formula; symmetry; system; functional; remark; result; measured
GaB3SbAs3; Ima2; -; PBE; doubtful: it includes the strain energy of another functional's geometry; relative energy vs. R3m ordering 9.447 meV/atom; -
Ge₃MoSi₃W₂; I4mm, No. 107; -; PBEsol; -; average volume per atom 14.1 A^3/atom; -
Ag₂InNi; P3m1, No. 156; at 2 GPa; RPBE; -; average volume per atom 17.8 A^3/atom; -
CrO₄Ta; I4₁md, No. 109; +3% biaxial strain in the (001) plane; mBJ; -; net magnetization 0.50 Bohr magnetons per atom; -
ordered In₀.₅Ga₁.₅O₃; R3, No. 146; -; SevenNet-l3i5 (machine-learned potential); -; average volume per atom 10.8 A^3/atom; -
AgO; P4₂/mmc, No. 131; -0.75% biaxial strain in the (001) plane; LDA; -; average volume per atom 13.7 A^3/atom; unstrained AgO (C2/c): volume = 13.31 Å³/atom (diffraction)
EuNd₂Se₄; I4̄2d, No. 122; -; PBE+U; -; "length of lattice vector a 9.041 Å; length of lattice vector c 9.022 Å"; -
FeB-type SiTi; -; -1% uniaxial strain along [100]; PBEsol; -; near-Fermi-level density of states (DOS, window half-width ≈ 0.2 eV) 0.309 states/eV per atom; -
ordered Fe₂As₀.₅P₀.₅; P4mm, No. 99; -; PBEsol; -; heat of formation -0.32 eV/atom; -
AgCsF₃; I4/mcm, No. 140; -3.6% biaxial strain in the (100) plane; PBEsol; -; "near-Fermi-level density of states (DOS, window half-width ≈ 0.2 eV) 0.199 states/eV per atom; strain energy 14.02 meV/atom; ⟨σ∥⟩ (tension positive) -3.677 GPa"; -
thortveitite-type Cd₂O₇V₂; -; -; r2SCAN; -; heat of formation -2.17 eV/atom; -
Ga₂ISb; P6̄m2, No. 187; -; rev-vdW-DF2; -; near-Fermi-level density of states (DOS, window half-width ≈ 0.2 eV) 0.348 states/eV per atom; -